Q: What does PBEsol give for MnPd₃ intermetallic (space group No. 194)?
A: The bulk modulus is 179 GPa.

Q: What does PBE0 give for Al4GaAs5 (space group I-4)?
A: The calculated band gap is 2.76 eV.

Q: What does HSE06 give for GeBiSbTe4 (space group Cm) (-1.2% biaxial strain in the (100) plane)?
A: The calculated band gap is 0.51 eV.
In the lab, unstrained GeBiSbTe4 (trigonal, R-3m) shows a band gap of 0.2 eV.

Task: estimate the PET-OMat-S (machine-learned potential) result for CaHfN₂ (calcium hafnium nitride) (space group No. 74) (P-1 ordering).
Answer: volume 13.0 Å³/atom

Task: estimate the r2SCAN+D4 result for C₁₄H₁₈Br₂At₂N₂ (space group No. 2).
Answer: formation energy -0.18 eV/atom

Q: What does r2SCAN+D3(BJ) give for 1T-TiS₂ (uniaxial strain ∥ [0001]: -1%)?
A: The energy relative to the unstrained cell is 0.489 meV/atom and the uniaxial stress, positive in tension is -0.478 GPa.

Task: estimate the HSE06 result for Pb₂Mg₃SnS₆ (lead magnesium tin sulfide) (space group No. 156).
Answer: calculated band gap 0.30 eV

Task: estimate the PBEsol result for Na₆Fe₂O₅ (sodium iron oxide) (space group No. 8).
Answer: magnetic moment 0.00 μB/atom

Q: What does PBEsol give for HfZr₂NiSi₄ (hafnium zirconium nickel silicide) (space group No. 6) (-1.5% (010) biaxial strain)?
A: The density of states within about 0.2 eV of the Fermi level is 0.488 states/eV per atom, the energy relative to the unstrained cell is 4.573 meV/atom and the mean in-plane stress, positive in tension is -3.099 GPa.

Task: estimate the PBEsol result for Y₂Co₄Si₃P (space group No. 99) (collinear AFM, moments changing sign from one (101) plane to the next).
Answer: volume 13.9 Å³/atom

Q: What does PBEsol give for Sb₂Te₃ (space group No. 167)?
A: The volume is 34.9 Å³/atom.
In experiments on Sb2Te3 (R-3m), the volume is 31.97 Å³/atom (302 K, diffraction).

Task: estimate the LDA result for TiIr intermetallic (space group No. 123) (uniaxial strain ∥ [110]: -1.6%).
Answer: density of states within about 0.2 eV of the Fermi level 1.016 states/eV per atom, mean Fermi velocity 4.242 10⁵ m/s, energy relative to the unstrained cell 2.085 meV/atom and uniaxial stress, positive in tension -3.308 GPa

Q: What does r2SCAN give for GeIrF6 (space group P-3)?
A: The magnetic moment is 0.04 μB/atom.

Q: What does PET-OMat-S (machine-learned potential) give for BaRhIrSi₂ (barium rhodium iridium silicide) (space group No. 119)?
A: The bulk modulus is 68 GPa.

Task: estimate the r2SCAN result for MgIn₂Se₂Te₂ (space group No. 5) (-2.4% (001) biaxial strain).
Answer: electron effective mass 0.18 m_e

Task: estimate the vdW-DF2 result for CaMg2Ru (space group Cmcm).
Answer: formation energy -0.19 eV/atom

Q: What does TASK give for SrMgO4 (space group C2) (+1% biaxial strain in the (100) plane)?
A: The calculated smallest direct gap is 4.758 eV.

Q: What does MACE-MPA-0 (machine-learned potential) give for TaAu6Ni2 (space group C2/m) (remark: without LO-TO splitting)?
A: The highest zone-center phonon is 166 cm-1.

Task: estimate the LDA result for rock salt CoO (-0.8% (110) biaxial strain) (remark: not the ground state).
Answer: magnetic moment 1.21 μB/atom

Task: estimate the PBEsol result for Rb₂MoOCl₅ (space group No. 107) (+2% (110) biaxial strain).
Answer: largest spin moment on one atom 0.806 μB, energy relative to the unstrained cell 1.028 meV/atom and mean in-plane stress, positive in tension 0.356 GPa

Q: What does TM give for LiCN (space group No. 62) (+2.4% [001]/[010] shear strain)?
A: The calculated smallest direct gap is 5.842 eV.

Q: What does PBEsol give for TlAgMnSnCl₆ (space group No. 146) (constrained to the TlAgMnSnBr₆ lattice)?
A: The calculated band gap is 2.13 eV.

Q: What does PET-OMat-S (machine-learned potential) give for Zr₂WRu₃Si₃ (zirconium tungsten ruthenium silicide) (space group No. 38)?
A: The volume is 15.4 Å³/atom.

Task: estimate the PBEsol result for Sr3Zn (space group P4/mmm) (+3% biaxial strain in the (001) plane).
Answer: volume 40.6 Å³/atom